Within PBE, CuCr2S3Cl (R-3m) is found to have a volume of 18.0 Å³ per atom.
Within r2SCAN, Rh4CuAl3 (I4/mmm) is found to have a volume of 13.1 Å³ per atom.
ferric antimonate (FeSbO₄) (P2₁2₁2) was studied in r2SCAN+U, where its volume equals 10.9 Å³ per atom.
Within r2SCAN, Tl₂Cd₂Te₃ (Cmc2₁) is found to have a volume of 37.0 Å³ per atom.
pseudobrookite-type cobalt dititanate was studied in r2SCAN, where its volume equals 11.3 Å³ per atom.
Within r2SCAN+U, Sr₃LaFe₄O₁₂ (R-3c) is found to have a volume of 11.6 Å³ per atom.
Within r2SCAN, Li₆NBr₃ (Fm-3m) is found to have a volume of 18.0 Å³ per atom. Experiment gives it a volume of 17.59 Å³/atom (diffraction).
Within r2SCAN, SnSe (Immm) is found to have a volume of 27.5 Å³ per atom. As measured, SnSe (Fm-3m) has a volume of 27.27 Å³/atom (diffraction).
copper manganese arsenide (MnCuAs) (P-62m) was studied in PBE, where its volume equals 14.9 Å³ per atom.
Cs₆RbPdTe₂ (P1) was studied in PBE, where its volume equals 61.3 Å³ per atom.
Within r2SCAN, Ti₆Pd₅As₆ (Amm2) is found to have a volume of 16.2 Å³ per atom.
Hg₅O₂I₂ (P-1) was studied in r2SCAN+D4, where its volume equals 26.1 Å³ per atom.
Within r2SCAN, EuSi2 (P6/mmm) is found to have a volume of 20.4 Å³ per atom. Measurements on it find a volume of 21.24 Å³/atom (diffraction).
anti-PbCl2-type dirubidium sulfide was studied in r2SCAN+rVV10, where its volume equals 34.1 Å³ per atom. Experimentally, Rb2S (Fm-3m) has a volume of 37.31 Å³/atom (diffraction).
Li4Mg3CdAs4 (P-43m) was studied in r2SCAN, where its volume equals 19.8 Å³ per atom.
SrLa3FeN4 (P4/nmm) was studied in r2SCAN, where its volume equals 18.3 Å³ per atom.
Ba₇Al₁₃ (P-3m1) was studied in r2SCAN, where its volume equals 27.3 Å³ per atom. When it is measured, the volume is 27.82 Å³/atom (293 K, diffraction).
KCrAs₂Se₇ (C2) was studied in r2SCAN, where its volume equals 29.9 Å³ per atom.
Within r2SCAN, magnesium hexafluorogermanate (MgGeF₆) (R-3) is found to have a volume of 11.9 Å³ per atom.
KFe(SeO₄)₂ (C2/m) was studied in r2SCAN+U, where its volume equals 15.0 Å³ per atom.
Within r2SCAN, Co2GeSi2 (P-3m1) is found to have a volume of 12.2 Å³ per atom.
Within r2SCAN+U, NiMnAl₂O₆ (R3) is found to have a volume of 9.0 Å³ per atom.
Within r2SCAN+rVV10, cesium fluoroborate (CsBF₄) (I4₁/amd) is found to have a volume of 16.4 Å³ per atom. When CsBF4 (Pnma) is measured, the volume is 18.14 Å³/atom (diffraction).
Within r2SCAN, Pd₂InTe₃ (R-3m) is found to have a volume of 28.0 Å³ per atom.
LuUO4 (R-3m) was studied in r2SCAN+U, where its volume equals 12.5 Å³ per atom.
Within r2SCAN, Heusler Cu₂ZrAl (Fm-3m) is found to have a volume of 14.9 Å³ per atom.
ReO₃Br (Cm) was studied in r2SCAN+rVV10, where its volume equals 18.4 Å³ per atom.
Within PBE, Th5OsAs4 (P4/nmm) is found to have a volume of 26.8 Å³ per atom.
Ag2RaGeS4 (I-42m) was studied in r2SCAN, where its volume equals 24.5 Å³ per atom.
LiIn₂ (P6₃/mmc) was studied in r2SCAN, where its volume equals 25.7 Å³ per atom.
EuPdGaSn (Cmc2₁) was studied in r2SCAN, where its volume equals 22.0 Å³ per atom.
Within r2SCAN+U, Mn₂TaMoO₆ (R3) is found to have a volume of 11.7 Å³ per atom.